DFT results

Q: What does HSE06@PBE give for a 2D sheet of MoSeTe?
A: The computed smallest direct gap is 1.663 eV.

Q: What does DFT (PBE) give for Ta3AlC2 MAX phase (-2.4% equibiaxial strain in (10-10))?
A: The lattice constant c is 18.80 Å, the density is 12.72 g/cm³, the mean distance to the nearest neighbour is 2.277 Å, the shortest distance from Al to its first shell of neighbours is 2.796 Å, the longest distance from Al to its first shell of neighbours is 3.118 Å and the strain normal to the (10-10) plane is 1.517 %.
In experiments on unstrained Ta3AlC2 (P63/mmc), a = 3.09, c = 19.16 Å and the density is 12.2 g/cm³ (theoretical density from lattice parameters).

Q: What does DFT (PBE) give for CuAu-type LiBi (under an applied pressure of 4 GPa)?
A: The mean Fermi velocity is 14.97 10⁵ m/s.

Task: estimate the rSCAN result for monoclinic Zr2PbSi3 (space group C2/m, #12).
Answer: computed band gap 0.00 eV

Q: What does LAK give for β-lithium aluminum hydride?
A: The hole mass (harmonic mean over directions) is 3.696 m_e.

Task: estimate the r2SCAN meta-GGA result for Ga5AlP4As2 (space group P3m1) (+1.6% uniaxial strain along [11-20]).
Answer: computed band gap 0.71 eV

Task: estimate the PET-OMat-S (machine-learned potential) result for In2ScAlN4 (space group Pm) (remark: without LO-TO splitting).
Answer: top optical phonon 653 cm-1

Task: estimate the DFT (PBEsol) result for rhombohedral Pb4Ge5C (space group R3m, #160) (lattice fixed to that of Sn4Ge5C).
Answer: mean distance to the nearest neighbour 2.408 Å and mean distance from the Pb site to its 4 nearest neighbours 2.655 Å

Q: What does DFT (PBEsol) give for layered hexagonal aluminum nitride?
A: The computed smallest direct gap is 3.344 eV.
Measurements on AlN (F-43m) find a smallest direct gap of 5.93 eV (film, spectroscopic ellipsometry).

Task: estimate the PET-OMat-S (machine-learned potential) result for monoclinic SnGe3Si2N8 (space group Pm, #6).
Answer: energy of formation -0.30 eV/atom

Task: estimate the PET-OMat-S (machine-learned potential) result for rhombohedral Al2PBr (space group R-3m, #166) (under an applied pressure of 0.5 GPa).
Answer: volume 20.7 Å³/atom

Task: estimate the DFT (PBE) result for rhombohedral ordered In0.5Al0.5Sb (space group R3m, #160).
Answer: computed smallest direct gap 0.181 eV

Task: estimate the DFT (PBEsol) result for rhombohedral Mn2ZrTiO6 (space group R3, #146) (remark: without LO-TO splitting).
Answer: top optical phonon 626 cm-1

Q: What does r2SCAN meta-GGA give for orthorhombic Ba3Ti2SnO9 (space group Cmmm, #65) (uniaxial strain ε = -2.4% along [100]) (remark: doubtful)?
A: The hole mass (harmonic mean over directions) is 1.178 m_e.

Task: estimate the rev-vdW-DF2 result for hexagonal ZnSnS2 (space group P-6m2, #187).
Answer: energy of formation -0.52 eV/atom

Task: estimate the DFT (PBE) result for monoclinic LiZr2S4 (space group C2/m, #12).
Answer: energy of formation -1.62 eV/atom